When hexagonal yttrium indate in P6₃cm, no. 185 is calculated with HSE06+D3, the calculated bandgap is 3.69 eV. When YInO3 (P63cm) is measured, the band gap is 3.8 eV (powder, diffuse reflectance edge).